Calculated properties

DFT-PBEsol gives CsRbTeF6 [P3] (+1% biaxial strain in the (0001) plane, other dimensions held) (remark: without LO-TO splitting) a highest zone-center phonon of 504 cm⁻¹.
MACE-MPA-0 (machine-learned potential) gives cubic RuPdZn2 [Fm-3m] a volume of 14.1 Å³ per atom.
DFT-r2SCAN gives trigonal MgYNi2Ga2 [P-3m1] a formation energy of -0.51 eV per atom.
DFT-HSE06 predicts that monoclinic SrCa3Ge4 [Cm] (+1% uniaxial strain along [100]) has a density of states within about 0.2 eV of the Fermi level of 0.302 states/eV per atom, an energy relative to the unstrained cell of 0.538 meV/atom and a uniaxial stress, positive in tension of 0.745 GPa.
PET-OMAD-S+D3(BJ) (machine-learned potential) predicts that monoclinic LiGaSTe [Cc] has a shear modulus (Hill average) of 16.67 GPa, a Young's modulus (Hill average) of 43.94 GPa, a highest zone-centre vibration of the computed cell of 431.5 cm⁻¹, a Poisson's ratio (Hill average) of 0.318, a longitudinal speed of sound in a polycrystal of 3.826 km/s and a transverse speed of sound in a polycrystal of 1.976 km/s.
DFT-PBEsol predicts that tetragonal ScAl2Si [I4/mmm] has an elastic constant C13 of 36.66 GPa, an elastic constant C33 of 180.1 GPa, an elastic constant C44 of 78.76 GPa, a Drude plasma energy (mean over directions) of 5.506 eV, a Drude plasma energy (in the basal plane) of 5.576 eV and a Drude plasma energy (along c) of 5.363 eV.
DD-r²SCANH+SOC predicts that cubic In3NbS4 [I-43m] has a calculated band gap of 2.66 eV.
MS0 predicts that rhombohedral KRhF6 [R-3] (at 5 GPa) has a magnetic moment of 0.25 μB per atom.
As measured, PtSe2 (P-3m1) has a volume of 20.18 Å³/atom (diffraction). rVV10 gives sudovikovite (PtSe2) a volume of 21.8 Å³ per atom.
DFT-PBEsol predicts that orthorhombic Mg2CdZnTeSe3 [Pmm2] (remark: doubtful) has a hole mass (harmonic mean over directions) of 0.324 m_e.
mTASK predicts that triclinic LaO2 [P-1] has a density of states within about 0.2 eV of the Fermi level of 0.751 states/eV per atom.
HSE12s predicts that orthorhombic SO2 [Aea2] has a calculated band gap of 4.38 eV.